crystal	symmetry	case	method	remark	result	lab value
Ba3O4Sr	Pm-3m	-	GGA-PBE	-	mean electron mass 0.52 electron masses	-
FeCr2O4	Fd-3m	-2% uniaxial strain along [110]	PET-OMat-S (machine-learned potential)	-	energy relative to the unstrained cell 2.618 meV/atom; uniaxial stress, positive in tension -3.439 GPa	-
O2Pd	I41/amd	-	GGA-PBEsol	doubtful: it includes the strain energy of another functional's geometry	energy of formation -0.20 eV per atom	-
BaO6SrTi2	Pm	ε_[010] = +0.75%, uniaxial	rigid-ion Morse (force field)	doubtful	volume 12.5 Å³ per atom	-
MoS8TaW2	Pmm2	-	GFN1-xTB (tight binding)	-	volume 17.0 Å³ per atom	-
PtSe2	-	sheet, +2% biaxial strain in its plane	SevenNet-0 (machine-learned potential)	without LO-TO splitting	top optical phonon 163 cm⁻¹	-
GaGeO6Si	P2	under biaxial strain of -0.75% in the (010) plane	LDA	-	density of states within about 0.2 eV of the Fermi level 0.871 states/eV per atom; energy relative to the unstrained cell 0.363 meV/atom; mean in-plane stress, positive in tension -0.365 GPa	-
L10 NiPt	P4/mmm	under 8 GPa	GGA-PBEsol	-	lowest optical phonon at the zone centre (negative if imaginary) 207.2 cm⁻¹	-
O2PbSnZn6	Fm-3m	-	SevenNet-0 (machine-learned potential)	-	lowest optical phonon at the zone centre (negative if imaginary) -209.2 cm⁻¹	-
Mo2Se3Te	P3m1	-1.6% biaxial strain in the (0001) plane	PBE+D3(BJ)	without LO-TO splitting	top optical phonon 347 cm⁻¹	-
BiCoO2S	P4mm	-	GGA-PBE	doubtful	volume 15.1 Å³ per atom	-
Mo	Im-3m	under 9 GPa	spline MEAM (force field)	-	volume 15.4 Å³ per atom	Mo (Im-3m) at ambient pressure: volume 15.59 Å³/atom (diffraction)